Simulation summary

DFT-LDA predicts that MgZnBr3Cl (space group P-1) has a volume per atom of 23.8 Å^3/atom.
r2SCAN meta-GGA gives YSc2InAlN5 (space group Imm2) a volume per atom of 11.8 Å^3/atom.
r2SCAN meta-GGA predicts that MgHg2Te3 (space group I-4m2) has a volume per atom of 34.9 Å^3/atom.
DFT (PBE) predicts that CuAu-ordered InGaSb2 (space group P-4m2) has a volume per atom of 33.5 Å^3/atom.
r²SCAN+D3(BJ) gives berndtite (SnS2) (space group P-3m1) a volume per atom of 23.0 Å^3/atom.
SevenNet-0 (machine-learned potential) predicts that BaSrTiPbO6 (space group Pmm2) has a volume per atom of 14.8 Å^3/atom.
DFT (PBEsol) predicts that La2OS2 (space group P21/c) has a volume per atom of 21.9 Å^3/atom.
DFT (PBEsol) predicts that Ga3PSb2 (space group Imm2) has a volume per atom of 25.4 Å^3/atom.
SCAN predicts that ZrGeSi4N8 (space group F-43m) has a volume per atom of 9.4 Å^3/atom.
SevenNet-0 (machine-learned potential) gives SnGe2O6 (space group C2/c) a volume per atom of 13.8 Å^3/atom.
DFT (PBE) gives Sc2GaN3 (space group P-3m1) a volume per atom of 10.9 Å^3/atom.
DFT (PBEsol) gives rock-salt PbTe a volume per atom of 33.4 Å^3/atom. Experiment gives it a volume of 33.90 Å³/atom (diffraction).
MACE-MPA-0 (machine-learned potential) predicts that BaCaZr2O6 (space group Imm2) has a volume per atom of 14.5 Å^3/atom.
PET-MAD-S 1.6+D3(BJ) (machine-learned potential) gives ZrSi2N4 (space group P21/m) a volume per atom of 12.3 Å^3/atom.
MACE-MPA-0 (machine-learned potential) predicts that MnZn4Se5 (space group R3m) has a volume per atom of 24.2 Å^3/atom.
RPBE predicts that Lu2AgLiS4 (space group Pm) has a volume per atom of 23.2 Å^3/atom.
SevenNet-0 (machine-learned potential) gives YFe2Si2 (space group I4/mmm) a volume per atom of 15.0 Å^3/atom.
DFT (PBEsol) predicts that GaAlP2 (space group Cm) has a volume per atom of 20.3 Å^3/atom.
r2SCAN meta-GGA predicts that BaAg2SnS4 (space group I222) has a volume per atom of 25.4 Å^3/atom. Experimentally, BaAg2SnS4 (I222) has a volume of 24.78 Å³/atom (diffraction).
r²SCAN+D3(BJ) gives BiSbSeTe2 (space group R3m) a volume per atom of 31.9 Å^3/atom.
SevenNet-l3i5 (machine-learned potential) gives anti-NiAs-type NbN a volume per atom of 11.0 Å^3/atom. Experiment gives it a volume of 10.55 Å³/atom (diffraction).
Stillinger-Weber (force field) gives HgZn7Se7S (space group Pm) a volume per atom of 23.0 Å^3/atom.
DFT (PBE) gives NbP (space group I41md) a volume per atom of 16.0 Å^3/atom.
MACE-MPA-0+D3(BJ) (machine-learned potential) gives CsAsO2 (space group Pbcm) a volume per atom of 22.9 Å^3/atom.